Calculations on Ta2WCu intermetallic (P4/mmm) with r2SCAN+SOC yield a cell volume per atom of 16 A^3/atom.
Calculations on Fe2Co3Ni3 intermetallic (P-1) with PBEsol yield a cell volume per atom of 11 A^3/atom.
Calculations on zirconium copper phosphide (Zr3CuP) (Cmcm) with HSE06 yield a cell volume per atom of 20 A^3/atom.
Calculations on Pt4Mg5Ga intermetallic (C2/m) with PET-OMat-S (machine-learned potential) yield a cell volume per atom of 18 A^3/atom.
With r2SCAN, we obtain for Zr3Pt2Ni (P21/m) a cell volume per atom of 18 A^3/atom.
Calculations on La4PdNi intermetallic (P4/mcc) with PBEsol yield a cell volume per atom of 27 A^3/atom.
With PBEsol, we obtain for scandium manganese nickel oxide (Sc2MnNiO6) (P2_1/c) (remark: not the ground state) a cell volume per atom of 10 A^3/atom.
With r2SCAN, we obtain for NaLi3Au4Br8 (R-3m) a cell volume per atom of 28 A^3/atom.
With HSE06, we obtain for titanium niobium cobalt silicide (TiNbCoSi2) (C2/m) a cell volume per atom of 14 A^3/atom.
Calculations on Mg4CuGa (C2/c) with r2SCAN yield a cell volume per atom of 19 A^3/atom.
Calculations on NaMg2AlSe3S (Cm) with PBEsol yield a cell volume per atom of 25 A^3/atom.
Calculations on SrYMg4Pt2 intermetallic (Pm) with PET-OMat-S (machine-learned potential) yield a cell volume per atom of 23 A^3/atom.
With r2SCAN, we obtain for Ir8Pt intermetallic (C2/m) a cell volume per atom of 14 A^3/atom.
With MACE-MPA-0 (machine-learned potential), we obtain for Cu4Ge2Te5Se (P1) a cell volume per atom of 27 A^3/atom.
Calculations on Y3Cu2In3 (P-62m) with r2SCAN yield a cell volume per atom of 23 A^3/atom.
Calculations on V4Cr3 intermetallic (Cm) with r2SCAN+rVV10 yield a cell volume per atom of 12 A^3/atom.
Calculations on Sc2Ag2HfZrS8 (C2/m) with HSE06 yield a cell volume per atom of 22 A^3/atom.
With PBEsol, we obtain for strontium magnesium germanide (SrMgGe3) (Cmcm) a cell volume per atom of 23 A^3/atom.
Measurements on ZnIn2Se4 (I-4) find a volume of 26.60 Å³/atom (diffraction). Calculations on ZnIn2Se4 (zinc indium selenide) (P3m1) with PET-OMat-S+D3(BJ) (machine-learned potential) yield a cell volume per atom of 26 A^3/atom.
With r2SCAN+rVV10, we obtain for lanthanum zinc nickel germanide (LaZnNiGe2) (I-4m2) a cell volume per atom of 18 A^3/atom.
With r2SCAN, we obtain for ThCuPO (P4/nmm) a cell volume per atom of 16 A^3/atom.
With r2SCAN+rVV10, we obtain for RuNi4 intermetallic (I4/m) a cell volume per atom of 11 A^3/atom.
Calculations on FrCsKNbO4 (I-4) with PBEsol yield a cell volume per atom of 23 A^3/atom.
Calculations on Ba4AgAuO4F2 (C2/m) with r2SCAN yield a cell volume per atom of 22 A^3/atom.